{"compound": "hexagonal NaSnP(112̄0) slab", "space_group": "P6₃mc, #186", "system": "9.8 Å film", "method": "TPSS", "remark": "doubtful: it includes the strain energy of another functional's geometry", "surface energy [J/m2]": 0.6}
{"compound": "orthorhombic RuPt₂NiAl₄", "space_group": "Pmmm, #47", "method": "r2SCAN", "bulk modulus [GPa]": 203}
{"compound": "trigonal In₂GaPAs₂(112̄0) slab", "space_group": "P3m1, #156", "system": "4.2 Å film", "method": "PET-OMat-S (machine-learned potential)", "surface energy [J/m2]": 0.4}
{"compound": "monoclinic CdBrCl", "space_group": "Cm, #8", "method": "PBEsol+D3(BJ)", "remark": "doubtful: it includes the strain energy of another functional's geometry", "energy of mixing from CdCl2 and CdBr2 in the R-3m structure [meV/atom]": 2.894}
{"compound": "monoclinic ordered MgS₀.₂₅Se₀.₅Te₀.₂₅", "space_group": "Cm, #8", "system": "neutral S monovacancy, 32-atom cell, from the pure elements", "method": "rSCAN", "remark": "doubtful: it includes the strain energy of another functional's geometry", "formation energy [eV]": 4.8}
{"compound": "ferroelectric orthorhombic hafnia", "system": "neutral O monovacancy (3-fold site), 24-atom cell, Hf-rich", "method": "PET-OMAD-S (machine-learned potential)", "formation energy [eV]": 1.8}
{"compound": "trigonal PtSeTe", "space_group": "P3m1, #156", "system": "freestanding sheet, 2 layers", "method": "PBE+D3(BJ)", "calculated band gap [eV]": 0.0}
{"compound": "tetragonal Hf₂Au(001) slab", "space_group": "I4/mmm, #139", "system": "11.6 Å film", "method": "r2SCAN", "density of states within about 0.2 eV of the Fermi level [states/eV per atom]": 1.375}
{"compound": "boron phosphide", "system": "slab model of the (110) surface, about 10 Å thick", "method": "HSE06@PBE", "electron affinity [eV]": 4.8}
{"compound": "rutile vanadium dioxide(100) slab", "space_group": "P4₂/mnm, #136", "system": "11.3 Å film", "method": "PBEsol", "remark": "doubtful", "spin polarisation near the Fermi level [%]": 92.69}
{"compound": "trigonal HfZrTiSe₆", "space_group": "P312, #149", "system": "freestanding sheet, 1 layer", "method": "LDA", "calculated band gap [eV]": 0.0}
{"compound": "trigonal WSSe", "space_group": "P3̄m1, #164", "system": "freestanding sheet, 2 layers", "method": "PBE0@PBE", "calculated smallest direct gap [eV]": 2.906, "expt.": "WSSe (alloy, P63/mmc): optical gap 1.77 eV (1 layer, micro-photoluminescence peak)"}
{"compound": "cubic Ti₃CrN₄", "space_group": "Pm3̄m, #221", "system": "Cl at the N position (next to 6 Ti), 12.5% Cl", "method": "PBEsol", "lattice constant a [Å]": 4.290, "mean distance from the doped site to its 6 nearest neighbours [Å]": 2.342, "change in volume per atom [%]": 8.448}
{"compound": "orthorhombic Pb₃CdSn₂Te₄Se₂", "space_group": "Cmmm, #65", "method": "PBEsol", "formation energy [eV/atom]": -0.3}
{"compound": "MoSSe", "space_group": "P-3m1", "system": "sheet, 1 layer", "method": "rev-vdW-DF2", "remark": "doubtful", "ionization energy [eV]": 5.5}
{"compound": "rhombohedral TaAsBr", "space_group": "R3m, #160", "system": "freestanding sheet, 2 layers", "method": "PBEsol", "remark": "doubtful", "work function [eV]": 3.8}